DFT results

Formula & Symmetry & Case & Method & Remark & Result & experiment \\
\hline
orthorhombic lanthanum indium oxide & - & - & DFT-LDA & - & calculated band gap 3.02 eV & - \\
NaCl-type lanthanum mononitride & - & - & DFT-LDA & - & volume 17.7 Å³ per atom & volume = 18.62 Å³/atom (diffraction) \\
vacancy-ordered double perovskite Rb2TeBr6 & Fm-3m & - & r2SCAN meta-GGA & - & formation energy -1.19 eV per atom & - \\
BaCuB$_{2}$O$_{5}$ & No. 5 & - & DFT (PBEsol) & - & spin moment of Cu 0.59 μB & - \\
Rh$_{2}$TiSn & No. 139 & - & MACE-MPA-0 (a learned potential that was trained on PBE), at its own relaxed structure and not DFT's & - & formation energy -0.75 eV per atom & - \\
strontium dihydroxide (Sr(OH)$_{2}$) & No. 62 & - & r2SCAN+rVV10 & - & lattice constant a 9.751 Å; lattice constant b 3.887 Å; lattice constant c 6.011 Å & - \\
YbPO4 & I41/amd & - & revPBE+D3 & - & lattice constant a 6.866 Å; lattice constant c 6.044 Å & a = 6.824, c = 5.98 Å (zircon) \\
ZrO2 & P42/nmc & - & DFT (PBEsol) & - & electronic permittivity 5.59 & electronic permittivity = 4.9 (tetragonal, average over directions) \\
monoclinic SmK$_3$As$_2$S$_8$ & C2/c, monoclinic & structure from r2SCAN with the rVV10 vdW correction & LAK & 4f levels left out & calculated least direct gap 2.37 eV & band gap = 2.2 eV (UV/vis/NIR spectroscopy) \\
rock-salt RbBr & Fm-3m & - & r2SCANh & - & lattice constant a 6.923 Å & a = 6.854 Å (NaCl structure) \\
rock-salt lead monotelluride & No. 225 & - & vdW-DF2 & negative for an imaginary frequency, so the structure is unstable in this method & TO phonon at Γ -32.0 cm⁻¹ & zone-centre TO phonon = 1 THz (low wavevector limit, neutron diffraction) \\
NbCo$_{3}$ & No. 186 & - & r2SCAN+D4 & - & magnetic moment 1.20 μB per atom & NbCo3 (C15, Fd-3m): saturation moment per atom = 0.128 μB \\
BaMn$_{2}$P$_{2}$ & No. 139 & - & r2SCAN+rVV10 & - & cohesive energy 4.31 eV per atom & - \\
hexagonal trisodium antimonide & - & - & B3LYP & - & calculated least direct gap 1.39 eV & band gap = 1.1 eV (hexagonal, Na3As type, n-type) \\
Sr$_{2}$SnSe$_{5}$ & No. 18 & - & revPBE+D3 & - & lattice constant a 12.070 Å; lattice constant b 16.328 Å; lattice constant c 8.442 Å & a = 12.057, b = 16.583, c = 8.639 Å (293 K, diffraction, on the paper's own axes) \\
chalcopyrite copper thiogallate & - & - & revPBE+D3 & - & static dielectric constant 10.4 & static permittivity = 8.5 (5 K, analysis of the exciton absorption edge) \\
ferberite (ferrous tungstate) & No. 13 & - & HSEsol & - & lattice constant a 4.692 Å; lattice constant b 5.672 Å; lattice constant c 4.912 Å; cell angle β 89.60 degrees & a = 4.725, b = 5.696, c = 4.95 Å (neutron powder diffraction, on the paper's own axes) \\
rock-salt CaS & Fm-3m & - & B3LYP & - & volume 23.8 Å³ per atom & volume = 23.03 Å³/atom (diffraction) \\
Ru$_{2}$MnGe & No. 225 & - & r2SCAN+D4 & in its own antiferromagnetic order & magnetic moment 0.00 μB per atom & - \\
pyrochlore silver metaantimonate & - & - & DFT (PBEsol) & - & formation energy -0.99 eV per atom & - \\
zinc-blende manganous sulfide & - & - & DFT (PBEsol) & - & TO phonon at Γ 310 cm⁻¹ & - \\
Ca12Al14O33 & I-4 & - & HSE06 hybrid DFT & without LO-TO splitting & highest zone-center phonon 933 cm⁻¹ & - \\
ferroelectric LiTaO3 & R3c & on the r2SCAN structure & B3LYP & - & calculated band gap 5.73 eV & band gap = 4.8 eV (powder, UV-vis diffuse reflectance) \\
FeGe(OH)$_{6}$ & No. 1 & - & r2SCAN0 & - & volume 7.5 Å³ per atom & - \\
Re4Si7 & Cm & - & vdW-DF-cx & - & volume 13.7 Å³ per atom & - \\
barium manganese tetrafluoride (BaMnF$_{4}$) & No. 36 & - & r2SCAN+D4 & in its own antiferromagnetic order & magnetic moment 0.00 μB per atom & - \\
K$_{3}$SmGa$_{3}$B$_{12}$S$_{12}$I & No. 182 & - & RPBE & - & lattice constant a 13.227 Å; lattice constant c 9.500 Å & a = 12.921, c = 9.318 Å (293 K, diffraction) \\
CaIrO3 & Cmcm & - & B3LYP & in its own antiferromagnetic order & magnetic moment 0.00 μB per atom & saturation moment per atom = 0.008 μB (polycrystal, 5 K, SQUID magnetometry) \\
Dy2S3 & Pnma & - & revPBE & 4f levels left out & calculated band gap 0.85 eV & band gap = 1.77 eV (orthorhombic) \\
D023 hafnium trialuminide & - & - & optB88-vdW & - & formation energy -0.40 eV per atom & formation enthalpy = -148 kJ/mol (give or take 0.021, at 300 K, by direct drop calorimetry) \\
stibnite diantimony trisulfide & - & - & B3LYP & - & lattice constant a 13.285 Å; lattice constant b 3.888 Å; lattice constant c 11.911 Å & a = 11.282, b = 3.83, c = 11.225 Å (diffraction, on the paper's own axes) \\
manganosite (manganous oxide) & - & - & MS2 & without LO-TO splitting & highest zone-center phonon 222 cm⁻¹ & highest zone-centre phonon = 292 cm⁻¹ (antiferromagnetic, rhombohedrally distorted rocksalt, single crystal, 5 K, far-infrared reflectivity) \\